Computed values

Sr5PoSe4 (No. 87); r2SCAN+rVV10; volume 32.2 Å³/atom
Mn3CrTe8 (No. 166); r2SCAN+rVV10; volume 27.0 Å³/atom
CrRh4Ir (No. 65); DFT-r2SCAN; volume 13.6 Å³/atom
CsAgBe2F6 (No. 15); DFT-r2SCAN; volume 14.6 Å³/atom
MgHf2Ni2 (No. 127); DFT-r2SCAN; volume 16.7 Å³/atom
LaRhPdGe2 (No. 129); DFT-r2SCAN; volume 19.0 Å³/atom
K3Ho2YSe6 (No. 12); r2SCAN+rVV10; volume 28.2 Å³/atom
La2W2N5 (P4/mmm); DFT-r2SCAN; volume 13.6 Å³/atom
Sc2MnIr3Si4 (No. 115); DFT-r2SCAN; volume 15.7 Å³/atom
Cu2PuO6 (No. 2); r2SCAN+U+rVV10; volume 11.7 Å³/atom
CaAg2Ga (R-3m); DFT-r2SCAN; volume 21.8 Å³/atom
PuBr3·6H2O (No. 13); r2SCAN+rVV10; volume 12.3 Å³/atom; vs observed: volume = 12.68 Å³/atom (141 K, diffraction)
LaNb6Sn6 (Immm); DFT-r2SCAN; volume 21.7 Å³/atom
LaInB12 (No. 225); DFT-r2SCAN; volume 10.6 Å³/atom
Ba4IrAu (I4/mcm); DFT-r2SCAN; volume 38.7 Å³/atom
Pd8InBi2 (No. 71); DFT-r2SCAN; volume 17.7 Å³/atom